Computed values

HSE06 predicts that cubic NiRu (Pm-3m) (lattice parameters set to NiMn values) has a calculated band gap E_g of 0.00 eV.
HSE06 predicts that K2Ca2PAs (P4mm) has a calculated band gap E_g of 2.34 eV.
HSE06 predicts that rhombohedral vanadium diboride (R-3m) has a calculated band gap E_g of 0.00 eV. Experimentally, VB2 (P6/mmm) has a band gap of 0 eV (a metal, no gap).
HSE06 predicts that HfTa3P2 (I4mm) has a calculated band gap E_g of 0.00 eV.